CaRhP in P-6m2
functional: PET-OMat-S (machine-learned potential)
frequency of the lowest Γ-point optical mode (negative values denote imaginary frequencies): 146.3 1/cm

MnCr7 in I4/mmm, no. 139
functional: LDA
remark: doubtful: the run may have ended in a false, metastable or unconverged electronic or spin state
total magnetic moment per atom: 0.00 Bohr magnetons per atom

Be2Cd2ZnHgS6 in Cm, no. 8, +2.25% shear deformation between [100] and [010]
functional: GGA-PBEsol
remark: doubtful
mean clamped-ion dielectric constant: 6.565
isotropically averaged refractive index n(λ → ∞): 2.562

Zn3S2Te in I-4m2, no. 119, uniaxially strained by -1% along [001]
functional: DD-RSH-CAM
calculated band gap: 2.51 eV

K2AuH in R-3m, no. 166
functional: GGA-PBEsol
remark: doubtful: two programs disagree under PBEsol
birefringence n_∥ − n_⊥ relative to the optic axis: -0.213

Y2SSe2 in Immm, no. 71, (100) biaxial strain, ε = +3%
functional: DD-r2SCANH
calculated smallest valence-to-conduction band gap at the same k-point: 2.762 eV

Cd2ZnTe3 in Cmc21
functional: r²SCAN
calculated smallest valence-to-conduction band gap at the same k-point: 1.306 eV

SnSi7C2Ge6 in Imm2
functional: TPSS
remark: doubtful: it includes the strain energy of another functional's geometry
ΔH_f: 0.35 eV/atom

YTaGa in P4/nmm, no. 129
functional: HSE
remark: doubtful: it includes the strain energy of another functional's geometry
ΔH_f: -0.46 eV/atom

Mg2CdZnO4 in I-42m, +0.8% biaxial strain in the (001) plane
functional: AM05
volume per atom: 13.1 A^3/atom

ordered InP0.8Sb0.2 in Cm, no. 8, uniaxially strained by +1% along [100]
functional: GGA-PBEsol
volume per atom: 27.2 A^3/atom

CuGaSnTe4 in I-4, no. 82
functional: evGW@r2SCAN
calculated band gap: 1.05 eV

IrRuCuAl in F-43m, no. 216
functional: GGA-PBEsol
remark: without LO-TO splitting
maximum zone-center phonon frequency (no LO-TO splitting): 333 1/cm

Zn3Se2Te in I-4m2, no. 119
functional: PET-OMat-S+D3(BJ) (machine-learned potential)
remark: doubtful
mean phonon thermal conductivity κ_ph at a temperature of 300 K: 10.72 W m-1 K-1
lattice contribution to the thermal conductivity normal to the c axis at 300 K: 11.87 W m-1 K-1
average κ_L at 300 K (isotopically pure): 11.12 W m-1 K-1

Zr2Au3 in P4/nmm, no. 129
functional: MACE-MPA-0 (machine-learned potential)
frequency of the lowest Γ-point optical mode (negative values denote imaginary frequencies): 41.81 1/cm

B6Ge in R-3m, no. 166
functional: HISS
VRH shear modulus G: 109.2 GPa
Hill-averaged Young's modulus: 272.1 GPa
C11: 457.0 GPa
C12: 110.9 GPa
C13: 60.11 GPa
C33: 284.1 GPa

ZrReSeTe3 in P3m1
functional: rVV10
incompressibility: 38 GPa

Ba2HfTiRh2P4 in C222, no. 21
functional: r2SCAN+SOC
volume per atom: 21.5 A^3/atom

Cd2Mg3ZnO6 in P1, no. 1
functional: GGA-PBEsol
electron effective mass m*: 0.23 m_0

CuInSn in P2/m, no. 10, in the unit cell of AgInSn
functional: HSE
calculated band gap: 0.00 eV

AlIn3Si2S2 in C2, no. 5
functional: GGA-PBEsol
ΔH_f: -0.20 eV/atom

Na2AuBr in Fm-3m, no. 225
functional: vdW-DF3-opt2
electron effective mass m*: 0.25 m_0

La2Ni8PtSi in Immm, no. 71
functional: SevenNet-0 (machine-learned potential)
ΔH_f: -0.51 eV/atom

Cu2As in P4/nmm
functional: LDA
volume per atom: 13.5 A^3/atom
lab value: volume 14.21 Å³/atom (diffraction)